Computed values

formula & symmetry & case & functional & remark & result & experimental value \\
\hline
BVS$_{4}$ & No. 82 & - & DFT-PBE & doubtful & orientationally averaged effective hole mass (harmonic average) 1.236 mₑ & - \\
MnP-type palladium monogermanide & - & - & DFT-PBE & doubtful: it includes the strain energy of another functional's geometry & enthalpy of formation -0.43 eV per atom & - \\
CdZnTe$_{2}$ & No. 156 & (11$\bar{2}$0) slab, thickness t = 6.8 Å & PBE+D4 & - & surface energy per unit area 0.34 J m-2 & - \\
rock-salt sodium fluoride & No. 225 & - & DFT-PBEsol & - & length of lattice vector a 4.628 Å; crystal density 2.813 g/cm^3; mean distance to the closest neighbouring atom 2.314 Å; mean nearest-neighbour (NN) distance of sodium for a coordination number of 6 2.314 Å & a = 4.62 Å (298 K), density 2.79 g/cm³ (villiaumite, cubic) \\